First-principles data

MgCdZnSe₃ [P1] was studied in r2SCAN meta-GGA, where its cell volume per atom equals 25.8 Å³/atom.
Sr3CaGe4 [Cm] was studied in MACE-MPA-0 (machine-learned potential), where its cell volume per atom equals 28.2 Å³/atom.
Ga₃AlP₃Sb [R3m] was studied in DFT (PBEsol), where its cell volume per atom equals 22.2 Å³/atom.
Within r2SCAN meta-GGA, AgLaTe₂ [R-3m] is found to have a cell volume per atom of 31.7 Å³/atom.
Within r2SCAN meta-GGA, In₃GaAlN₅ [R3m] is found to have a cell volume per atom of 13.7 Å³/atom.
Within PET-MAD-S 1.6 (machine-learned potential), MgCd₅S₄Te₂ [P1] is found to have a cell volume per atom of 27.9 Å³/atom.
Within DFT (PBEsol), Sc₂SbBi [P6₃/mmc] is found to have a cell volume per atom of 25.5 Å³/atom.
Within DFT-LDA, Ga2Al5Sb7 [R3m] is found to have a cell volume per atom of 28.5 Å³/atom.
Mg4IrPdIn2 [P-6m2] was studied in r2SCAN+rVV10, where its cell volume per atom equals 19.3 Å³/atom.
SbAlPAs [Cc] was studied in DFT-LDA, where its cell volume per atom equals 21.8 Å³/atom.
Within HSE06 hybrid DFT, KSmSe₂ [R-3m] (at 1 GPa) is found to have a cell volume per atom of 30.3 Å³/atom.
Within HSE06 hybrid DFT, CuAu₂AgIn [P3m1] is found to have a cell volume per atom of 19.1 Å³/atom.
MnRuNiAl [F-43m] (+1.5% uniaxial strain along [001]) was studied in HSE06 hybrid DFT, where its cell volume per atom equals 13.0 Å³/atom.
Within DFT (PBEsol), CoGa₂ [P4/mmm] is found to have a cell volume per atom of 14.5 Å³/atom.
Within BEEF-vdW, Al4O4I3Br [Cm] is found to have a cell volume per atom of 20.5 Å³/atom.
MoPtCu [P-6m2] was studied in PET-OMAD-S (machine-learned potential), where its cell volume per atom equals 13.9 Å³/atom.
Within HSE06 hybrid DFT, CuPt₄ [I4/m] (+0.8% biaxial strain in the (001) plane) is found to have a cell volume per atom of 14.7 Å³/atom.
Mg₂PI [R3m] was studied in DFT (PBEsol), where its cell volume per atom equals 24.2 Å³/atom.
ScGaAl₂N₄ [R3m] (+0.75% biaxial strain in the (0001) plane) was studied in DFT-LDA, where its cell volume per atom equals 11.5 Å³/atom.
B2 nickel monoaluminide was studied in r2SCAN meta-GGA, where its cell volume per atom equals 11.7 Å³/atom. Experiment gives NiAl (Pm-3m) a volume of 11.96 Å³/atom (diffraction).
Ti₂NP [R3m] was studied in HSE06 hybrid DFT, where its cell volume per atom equals 11.9 Å³/atom.
Pb₇S₂Se₂Te₃ [C2/m] was studied in PET-OMAD-S (machine-learned potential), where its cell volume per atom equals 29.7 Å³/atom.
Within DFT-LDA, B2 HfNi [Pm-3m] is found to have a cell volume per atom of 15.0 Å³/atom.
AgHg2InS4 [I-42m] (+2% uniaxial strain along [001]) was studied in DFT-LDA, where its cell volume per atom equals 24.2 Å³/atom.
Within DFT-LDA, Ca3SSe2 [Immm] is found to have a cell volume per atom of 23.3 Å³/atom.
SrNi₂Si₂ [I4/mmm] was studied in HSE06 hybrid DFT, where its cell volume per atom equals 16.7 Å³/atom.
Within MACE-MPA-0 (machine-learned potential), PbHg₄Te₅ [Imm2] is found to have a cell volume per atom of 39.5 Å³/atom.
La₂AgAuIn₂Ga₄ [C2] was studied in DFT (PBEsol), where its cell volume per atom equals 21.6 Å³/atom.
Within r2SCAN meta-GGA, Fe₂Co [P-3m1] (+3% biaxial strain in the (0001) plane) is found to have a cell volume per atom of 12.0 Å³/atom.
ZrSnO₄ [I4₁/a] was studied in rigid-ion Morse (force field), where its cell volume per atom equals 11.3 Å³/atom.
Within PET-OMat-S (machine-learned potential), LiCdPTe₄ [I-4] (-1.6% uniaxial strain along [110]) is found to have a cell volume per atom of 35.2 Å³/atom.
Within r2SCAN+D3(BJ), KNaYScTe₄ [P2/m] is found to have a cell volume per atom of 31.9 Å³/atom.